Formula, Symmetry, System, Theory, Remark, V/N [Å^3/atom], measured
LiAgIn2Se4, C2, -, SevenNet-0 (machine-learned potential), -, 28, -
MnRh2Cd4, P4/mmm, -, r2SCAN meta-GGA, -, 19, -
HfZrW2C4, P2/m, -, HSE06 hybrid DFT, -, 11, -
Co6BSnPb, P4/nmm, -, DFT (PBEsol), -, 12, -
wurtzite BeSe, -, -, DFT (PBEsol), -, 17, -
CdSe, P42/mnm, -, PET-OMat-S (machine-learned potential), -, 31, CdSe (P63mc): volume 28.05 Å³/atom (diffraction)
titanite-type CaGe2O5, C2/c, under an applied pressure of 12 GPa, rigid-ion Morse (force field), -, 11, CaGe2O5 (P1) at ambient pressure: volume 11.28 Å³/atom (diffraction)
Rh5Cu2, Immm, +1.2% uniaxial strain along [001], HSE12s, -, 13, -
YAlGeO5, Pbam, under biaxial strain of +1.5% in the (010) plane, DFT (PBEsol), -, 11, -
Sr2NiAu, P63/mmc, -, r²SCAN+rVV10, -, 32, -
Nb4CoPtAl6, P-3m1, under biaxial strain of -0.8% in the (0001) plane, MACE-MPA-0 (machine-learned potential), -, 15, -
BaIrIn2, Cmcm, under biaxial strain of -1% in the (001) plane, r2SCAN meta-GGA, -, 26, unstrained BaIrIn2 (Cmcm): volume 25.71 Å³/atom (diffraction)
Co4Rh, I4/m, -, SevenNet-l3i5 (machine-learned potential), -, 11, -
W2Ru5Pt, Amm2, -, PET-OMat-S (machine-learned potential), -, 14, -
Nb3B4, Immm, -, DFT (PBEsol), -, 10, volume 10.97 Å³/atom (diffraction)
Mg2AuCu3, R-3m, -, EAM (force field), doubtful: it relaxed to a cell whose proportions differ from the given one's by over 8%, 16, -
LaOs4As12, Im-3, under an applied pressure of 9 GPa, PET-OMAD-S (machine-learned potential), -, 17, -
VAl2Mo2C5, R3m, -, DFT (PBEsol), -, 10, -
MnFe2Pb3, Cmmm, -, HSE06 hybrid DFT, -, 22, -
TiTeSe2, Pm, "ε_[100] = +3.6%, uniaxial", r²SCAN+D3(BJ), -, 24, -
stannite Cu2HgSnSe4, -, under biaxial strain of +2.4% in the (001) plane, r2SCAN meta-GGA, -, 25, unstrained Cu2HgSnSe4 (I-42m): volume 24.25 Å³/atom (diffraction)
MoCr3Al2C2, P3m1, under biaxial strain of +0.5% in the (10-10) plane, PET-OMat-S (machine-learned potential), -, 12, -
Sc4P3Bi, Pm-3m, -, DFT (PBEsol), -, 20, -
FePt5, C2/m, under biaxial strain of +1% in the (100) plane, DFT (PBEsol), -, 15, -
C16H8F6O6S2, P-1, under an applied pressure of 1 GPa, rVV10, -, 10, "C16H8F6O6S2 (P-1) at ambient pressure: volume 11.34 Å³/atom (100 K, diffraction)"
MnMoCo6Ga4, I4/mmm, -, SevenNet-0 (machine-learned potential), -, 12, -
Mn2FeAs, F-43m, under biaxial strain of +3% in the (110) plane, PET-OMat-S (machine-learned potential), -, 12, -
Sc5Ta4S, I4/mmm, -, DFT (PBEsol), -, 20, -
Ag3BrI2, Imm2, -, r2SCAN meta-GGA, -, 34, -
FeCo3Pt, P21/m, at 12 GPa, r2SCAN meta-GGA, -, 11, -
NiAu2, Cmmm, Amm2 order, r2SCAN meta-GGA, -, 15, -
IrCo3Al4, P4/mmm, -, optB88-vdW, -, 12, -